PET-OMat-S (machine-learned potential) predicts that Sr3Zr2NbO9 (P-3m1) (uniaxial strain ∥ [11-20]: +2.25%) has a strain energy per atom of 3.713 meV/atom and a stress along the uniaxial loading direction (positive for tension) of 3.979 GPa.
SevenNet-l3i5+D3(BJ) (machine-learned potential) gives SrZn3O4 (R-3m) a C44 of 50.08 GPa.
DFT (PBEsol) predicts that PrN (Fm-3m) has a density of states within about 0.2 eV of the Fermi energy of 3.398 states/eV per atom, an average v_F of 0.622 10⁵ m/s, a spin polarization near the Fermi level of 93.29 % and a largest atomic spin magnetic moment of 1.678 μ_B.
r2SCAN meta-GGA gives PbTi2SnO6 (P4/mmm) (under 3 GPa pressure) (remark: doubtful) a conduction-band effective mass of 0.69 m0.
SevenNet-l3i5 (machine-learned potential) predicts that B1 HfN (+1% isotropic strain within the (001) plane) has a strain energy per atom of 3.882 meV/atom and a ⟨σ_∥⟩ (tension positive) of 5.240 GPa.
PBE+D3(BJ) gives Cd2I3Cl (R-3m) (-0.8% isotropic strain within the (0001) plane) a frequency of the lowest Γ-point optical mode (negative values denote imaginary frequencies) of 37.38 cm-1, a mean electronic dielectric constant ε_∞ of 4.787 and a polarization-averaged long-wavelength refractive index of 2.188.
WC predicts that 2H-SiC (uniaxial strain ∥ [0001]: -0.5%) has a calculated VBM–CBM gap of 2.22 eV. Measurements on unstrained SiC (2H, P63mc) find a band gap of 3.2 eV.
DFT-LDA predicts that Nb4TaN5 (R-3m) has a density of states within about 0.2 eV of the Fermi energy of 0.454 states/eV per atom.
r2SCAN meta-GGA predicts that a two-dimensional (2D) nanosheet of TaS2 (biaxial strain ε_∥ = +2.4%) has a density of states within about 0.2 eV of the Fermi energy of 0.794 states/eV per atom, a strain energy per atom of 18.33 meV/atom and an average in-plane stress (tensile positive) of 3.739 N/m.
CHGNet 0.3.0+D3(BJ) (machine-learned potential) predicts that V2O5 (Cmcm) has a mean atomic volume of 13.9 Å3/atom. As measured, V2O5 (Pmmn) has a volume of 12.80 Å³/atom (292 K, diffraction).
PET-OMat-S (machine-learned potential) predicts that NaLiW2O4 (C2/m) (uniaxial strain ∥ [010]: +1.5%) has a mean atomic volume of 11.0 Å3/atom.
r2SCAN meta-GGA gives NaZnCO3F (P-6m2) (remark: doubtful) a directional harmonic mean hole mass ⟨1/m_h*⟩⁻¹ of 2.487 m0.